Simulation summary

YAlO3 [Imma] by PBE => hole mass (harmonic mean over directions) 1.008 m_e
InGaSb2 [P3m1] by LDA (remark: doubtful) => elastic constant C44 21.60 GPa, Poisson's ratio (Hill average) 0.278, Vickers hardness (empirical estimate) 3.907 GPa, longitudinal speed of sound in a polycrystal 3.816 km/s, transverse speed of sound in a polycrystal 2.116 km/s, elastic Debye temperature 224.0 K
NiO [R-3m], -1.5% axial strain in the [11-20] direction by PET-OMat-S (machine-learned potential) => volume 9.4 Å³ per atom; vs observed: unstrained NiO (Fm-3m): volume 9.12 Å³/atom (diffraction)
V3InO6 [R3], spins alternating (10-10) planes by LDA+U => volume 22.2 Å³ per atom
CrMoB8 [C2/m], under biaxial strain of +3% in the (010) plane by PBE => density of states within about 0.2 eV of the Fermi level 0.091 states/eV per atom
rock-salt ZrN [Fm-3m] by LDA+SOC => density of states within about 0.2 eV of the Fermi level 0.330 states/eV per atom, mean Fermi velocity 10.26 10⁵ m/s
Hg2SSe [R-3m] by PBE => volume 23.1 Å³ per atom
δ-TiH2 [Fm-3m] by PW91 (remark: doubtful: the average over energy may be far from the value at the Fermi level itself, and can even change the other way) => density of states within about 0.2 eV of the Fermi level 0.583 states/eV per atom
MgCd2ZnS4 [P3m1], -3.6% uniaxial strain along [11-20], other dimensions held by PBEsol => mean distance to the nearest neighbour 2.392 Å, shortest distance from Mg to its first shell of neighbours 2.408 Å, longest distance from Mg to its first shell of neighbours 2.414 Å
AlGaB2P4 [P-42m] by PBEsol (remark: without LO-TO splitting) => highest zone-center phonon 671 cm⁻¹
AuInSe2 [P3m1] by MACE-MPA-0 (machine-learned potential) => shear modulus (Hill average) 4.35 GPa, Young's modulus (Hill average) 12.41 GPa, elastic constant C11 65.41 GPa, elastic constant C12 51.42 GPa, elastic constant C13 11.56 GPa, elastic constant C33 27.59 GPa
Pt3Se2Te4 [C2/m], C2/m order with 50% unlike pairs by r²SCAN+D3(BJ) => density of states within about 0.2 eV of the Fermi level 0.255 states/eV per atom, energy relative to the Cm order 0.456 meV/atom
Mn2AlB2 MAB phase [Cmmm], spins ferromagnetic by LDA (remark: doubtful: it includes the strain energy of another functional's geometry) => formation energy -0.50 eV per atom
Hf2ZrNbN4 [Cmmm] by PBEsol => density of states within about 0.2 eV of the Fermi level 0.362 states/eV per atom, shear modulus (Hill average) 165.1 GPa, Young's modulus (Hill average) 416.6 GPa, Poisson's ratio (Hill average) 0.262, longitudinal speed of sound in a polycrystal 6.817 km/s, transverse speed of sound in a polycrystal 3.873 km/s
WSiC2 [Pm] by r2SCAN => formation energy 0.25 eV per atom
Zr4Co2In5 [P2/m] by PBE => density of states within about 0.4 eV of the Fermi level 0.548 states/eV per atom
CaMnFeBi2 [I-4m2] by PBEsol => volume 22.2 Å³ per atom
MgZnAl4O8 [F-43m] by PBEsol => volume 9.5 Å³ per atom
Zn2GeSiN4 [P21] by PBE => volume 11.1 Å³ per atom
Al2InGaSe6 [P-3m1] by r2SCAN => formation energy -0.67 eV per atom
TiAs [P63/mmc], P63/mmc symmetry prior to optimization by LDA => elastic constant C33 229.9 GPa, elastic constant C44 136.8 GPa, Poisson's ratio (Hill average) 0.251, longitudinal speed of sound in a polycrystal 6.340 km/s, transverse speed of sound in a polycrystal 3.654 km/s, elastic Debye temperature 475.8 K
HfZr2TiO8 [C222], +3.6% equibiaxial strain in (001), other strain components zero by PBEsol => mean distance to the nearest neighbour 2.053 Å, shortest distance from O to its first shell of neighbours 2.006 Å, longest distance from O to its first shell of neighbours 2.205 Å
CrSi4NbN6 [P-3m1] by PET-OMat-S (machine-learned potential) (remark: without LO-TO splitting) => highest zone-center phonon 714 cm⁻¹
Ca2FeSi2O7 melilite by r2SCAN => largest spin moment on one atom 3.580 μB